Simulation summary

Q: What does DFT-PBEsol give for HfTi2Sn [Pmmm]?
A: The Hill-averaged Poisson ratio is 0.290, the longitudinal sound velocity v_l (polycrystalline) is 4.710 km s⁻¹, the transverse acoustic velocity v_T in polycrystalline form is 2.563 km s⁻¹ and the elastic Debye temperature θ_D is 320.7 K.

Task: estimate the DFT-r2SCAN result for BeHgZnS3 [Imm2].
Answer: E_form -0.76 eV atom⁻¹

Task: estimate the DFT-PBEsol result for LiBeP [P63/mmc].
Answer: lowest q = 0 optical phonon frequency ν_opt (minus sign if imaginary) -135.1 1/cm

Q: What does DFT-r2SCAN give for V4SnTe8 [F-43m] (remark: doubtful)?
A: The lowest q = 0 optical phonon frequency ν_opt (minus sign if imaginary) is -455.6 1/cm.

Q: What does DFT-PBEsol give for AuPO4 [I-4] (on the lattice of AuAsO4)?
A: The theoretical band gap E_g is 1.44 eV.

Q: What does HISS give for Mo3S4Se2 [P3m1]?
A: The theoretical band gap E_g is 0.00 eV.

Q: What does N12 give for GaAl3P2Sb2 [R3m] (remark: without LO-TO splitting)?
A: The highest optical phonon frequency at Γ is 442 1/cm.

Task: estimate the rVV10 result for As4TeSe3Cl4 [P1].
Answer: avg. distance from Te to its 3 NNs 2.778 Å

Q: What does AM05 give for MnNi3Ga2 [P-3m1] (-0.75% biaxial strain in the (0001) plane)?
A: The magnetization M is 0.65 Bohr magnetons per atom.

Task: estimate the r2SCAN+D3(BJ) result for Al2AsPSe8 [C2] (remark: doubtful: it relaxed to a cell whose proportions differ from the given one's by over 8%).
Answer: static dielectric constant κ 7.7

Task: estimate the r2SCAN+D3(BJ) result for Hf3Se5Te [P3m1].
Answer: DOS near E_F (about ±0.2 eV) 0.132 states/eV per atom

Q: What does MS1 give for ScAlSb2S6 [R3m] (remark: doubtful: it includes the strain energy of another functional's geometry)?
A: The E_form is -0.82 eV atom⁻¹.

Task: estimate the optB88-vdW result for ScW2B4 [Immm].
Answer: volume per atom 10.1 Å3/atom

Q: What does DFT-PBEsol give for Zr4BN3 [Pm-3m]?
A: The lowest q = 0 optical phonon frequency ν_opt (minus sign if imaginary) is 204.8 1/cm.

Q: What does PET-OMat-S (machine-learned potential) give for AuCuCoSn [P3m1] (at 10 GPa)?
A: The volume per atom is 16.1 Å3/atom.

Q: What does DFT-PBEsol give for NaBC [P-6m2]?
A: The elastic Debye temperature θ_D is 998.7 K.

Task: estimate the PET-OMat-S (machine-learned potential) result for Ba2Ni2In [R-3m] (at 2 GPa).
Answer: volume per atom 30.3 Å3/atom

Task: estimate the MACE-MPA-0 (machine-learned potential) result for K2GeH6 [Fm-3m].
Answer: lowest q = 0 optical phonon frequency ν_opt (minus sign if imaginary) 85.54 1/cm

Q: What does SCAN+rVV10 give for β-V2O5 [P21/m] (+1.2% biaxial strain in the (001) plane)?
A: The E(ε) − E(0) is 2.647 meV atom⁻¹ and the average in-plane stress (tensile positive) is 3.207 GPa.

Task: estimate the SevenNet-l3i5 (machine-learned potential) result for KBiF4 [P4/mmm].
Answer: compression modulus 53 GPa

In experiments on VPO5 (Pnma), the volume is 11.87 Å³/atom (diffraction).
Task: estimate the PBEsol+U+D3(BJ)-ATM result for VPO5 [P4/nmm].
Answer: volume per atom 11.4 Å3/atom

Task: estimate the rVV10 result for LiSe3S5 [P1].
Answer: mean nearest-neighbour distance of S 2.025 Å

Task: estimate the DFT (LDA) result for MoF3 [R-3c] (remark: not the ground state; doubtful: it relaxed to a cell whose proportions differ from the given one's by over 8%).
Answer: magnetization M 0.75 Bohr magnetons per atom

Q: What does DFT-PBEsol give for ZnHgO2 [R-3m] (remark: without LO-TO splitting)?
A: The highest optical phonon frequency at Γ is 642 1/cm.

Task: estimate the DFT-r2SCAN result for In4AlSb3As2 [Imm2] (remark: doubtful: the gap is so narrow that the bands may be inverted).
Answer: m_h* (harmonic average over directions) 0.050 m_e

Task: estimate the DFT-HSE06 result for NbWV4 [F-43m].
Answer: volume per atom 14.4 Å3/atom

Task: estimate the HISS result for BeZnSnPbP4 [I-4].
Answer: theoretical band gap E_g 1.29 eV

Task: estimate the MACE-MPA-0+D3(BJ) (machine-learned potential) result for Na2LaBiTeS3 [Pm] (+1% uniaxial strain along [001]).
Answer: volume per atom 26.1 Å3/atom

Q: What does DFT-r2SCAN give for CsRbIBr [Imm2]?
A: The static dielectric constant κ is 5.2.

Task: estimate the PET-OMat-S+D3(BJ) (machine-learned potential) result for MgCd3Sn2O8 [R-3m].
Answer: lowest q = 0 optical phonon frequency ν_opt (minus sign if imaginary) 67.72 1/cm, lattice thermal conductivity at room temperature, averaged over x, y and z 7.880 W/m·K, basal-plane (⊥ c) lattice thermal conductivity at room temperature 7.162 W/m·K, lattice thermal conductivity κ_L along c at room temperature 9.317 W/m·K and mean phonon thermal conductivity κ_ph at room temperature, excluding phonon-isotope scattering 8.078 W/m·K

Q: What does DFT-r2SCAN give for HfZr5Al3N3 [Cm] (on the lattice of HfZr5Ga3N3)?
A: The mean distance to the closest neighbouring atom is 2.409 Å and the mean bond length between the Al site and its 13 nearest neighbours is 3.125 Å.

Task: estimate the DFT-r2SCAN result for WTa2VC3 [R3m].
Answer: E_form -0.49 eV atom⁻¹